Simulation summary

Compound & Space group & Case & lab value & Theory & Result \\
\hline
M'-YTaO4 & P2/c & +1% biaxial strain in the (100) plane & YTaO4 (M' monoclinic, P2/c): density 7.55 g/cm³ (lightly doped phosphor); YTaO4 (P2/c): a = 5.109, c = 5.296 Å (powder, synchrotron X-ray diffraction, on the paper's own axes) & DFT (r2SCAN) & lattice constant a 5.083 Å; lattice constant b 5.514 Å; lattice constant c 5.358 Å; density 7.433 g/cm³; mean distance to the nearest neighbour 1.977 Å; shortest distance from Y to its first shell of neighbours 2.288 Å \\
Al$_{2}$YZn$_{2}$ & #139 & - & - & DFT (PBEsol) & lattice constant a 4.054 Å; lattice constant c 10.85 Å; density 5.094 g/cm³; mean distance to the nearest neighbour 2.579 Å \\
α-P$_{2}$W & - & - & a = 8.49, b = 3.162, c = 7.456 Å (alpha, monoclinic OsGe2-type, single crystal, single-crystal X-ray diffraction, on the paper's own axes), density 9.3 g/cm³ (α) & DFT (r2SCAN) & lattice constant a 8.483 Å; lattice constant b 3.190 Å; lattice constant c 7.475 Å; density 9.253 g/cm³; mean distance to the nearest neighbour 2.386 Å; β of the conventional cell 119.3 ° \\
MgSe$_{2}$Zn & #160 & - & - & DFT (r2SCAN) & lattice constant a 4.099 Å; lattice constant c 20.15 Å; density 4.207 g/cm³; mean distance to the nearest neighbour 2.483 Å; shortest distance from Mg to its first shell of neighbours 2.532 Å; longest distance from Mg to its first shell of neighbours 2.576 Å \\
Al$_{3}$CoGe$_{2}$Sc$_{3}$ & #189 & - & - & DFT (r2SCAN) & lattice constant a 6.630 Å; lattice constant c 3.966 Å; density 4.619 g/cm³; mean distance to the nearest neighbour 2.583 Å; shortest distance from Al to its first shell of neighbours 2.509 Å; longest distance from Al to its first shell of neighbours 2.663 Å \\
CdTe$_{5}$Zn$_{4}$ & #156 & -2% biaxial strain in the (0001) plane & - & DFT (r2SCAN) & lattice constant a 4.281 Å; lattice constant c 36.55 Å; density 5.793 g/cm³; mean distance to the nearest neighbour 2.648 Å; shortest distance from Cd to its first shell of neighbours 2.763 Å; longest distance from Cd to its first shell of neighbours 2.809 Å \\
Mg$_{2}$RaS$_{2}$Se & #71 & - & - & DFT (r2SCAN) & lattice constant a 4.231 Å; lattice constant b 5.326 Å; lattice constant c 13.31 Å; density 4.624 g/cm³; mean distance to the nearest neighbour 2.669 Å \\
AgMg$_{2}$Pt & #123 & - & - & DFT (r2SCAN) & lattice constant a 4.593 Å; lattice constant c 3.137 Å; density 8.822 g/cm³; mean distance to the nearest neighbour 2.781 Å \\